DFT results

formula; symmetry; functional; result; observed
Au₂KLiS₂; Amm2, No. 38; PET-MAD-S 1.6+D3(BJ) (machine-learned potential); average volume per atom 23.7 A^3/atom; -
AlB2-type B₂Hf; -; DFT-PBE; "mass density 11.14 g/cm³; nearest-neighbor distance averaged over all atoms 2.049 Å; lattice parameter a 3.143 Å; unit-cell parameter c 3.487 Å; mean distance d_avg of the 12 nearest atoms from the Hf site 2.517 Å"; density = 11.2 g/cm³ (hexagonal, theoretical density), a = 3.142, c = 3.476 Å